First-principles data

## alpha-Li3Sb
hybrid DFT (HSE06) results
formation energy: -0.73 eV per atom

## CsLuF4 (space group P21/c), gap: own, wavelength: 589, thickness: 500
r2SCAN with independent particles and r2SCAN's gap, at 589 nm results
refractive index at 589 nm, if that lies below the direct gap: 1.53
birefringence at 589 nm, if that lies below the direct gap: 0.017

## BaS3 (space group P21212)
hybrid DFT (HSE06) results
computed least direct gap: 2.08 eV
measured: BaS3 (P-421m): optical gap 2.6 eV (give or take 0.1, at room temperature, from a Tauc plot of transmittance, on a polycrystalline film)

## LaB2C4 (space group C2/c)
DFT (r2SCAN) results
magnetic moment: 0.00 μB per atom

## La2Au6Si3 (space group P-62m)
DFT (r2SCAN) results
computed band gap: 0.00 eV

## Zr2NS (space group P63/mmc)
DFT (r2SCAN) results
magnetic moment: 0.00 μB per atom

## LaThSb2 (space group R-3m)
r2SCAN+rVV10 results
magnetic moment: 0.00 μB per atom

## tetragonal YNbO4
DFT (r2SCAN) results
magnetic moment: 0.00 μB per atom

## BeP2O6 (space group C2)
r2SCAN+rVV10 results
magnetic moment: 0.00 μB per atom

## TlCrO3 (space group Pnma)
hybrid DFT (HSE06) results
computed least direct gap: 1.60 eV

## InGaTe2 (space group P63mc)
HSE06+D3 results
computed least direct gap: 0.98 eV
density: 5.85 g/cm³
energy above competing phases: 25 meV/atom

## Na3TmTl4 (space group Im-3m)
PBEsol, at 300 K with vibrations results
volume at 300 K with vibrations by PBEsol: 25.98 Å³ per atom

## Ge3As2Te6 (space group R-3m)
r2SCAN+rVV10 results
hole mass in the heaviest direction: 0.88 mₑ
holes' distance to the next band at their edge: 0.52 eV
electrons' least distance to the next band, among the states near their edge: 0.00 eV
holes' least distance to the next band, among the states near their edge: 0.28 eV
greatest mass of either carrier in any direction: 0.88 mₑ

## Ca7Hg5O6Br12 (space group Pm)
DD-r2SCANH with spin-orbit coupling results
excess of the least direct gap over the band gap by DD-r2SCANH: 0.05 eV

## BeGeN2 (space group Pmc21)
an optimally tuned hybrid (PBE-based, with a spin-orbit correction) results
computed excess of the least direct gap over the band gap, by the optimally tuned hybrid: 0.00 eV

## Li2CdF4 (space group C2/m)
rev-vdW-DF2 results
computed band gap: 4.43 eV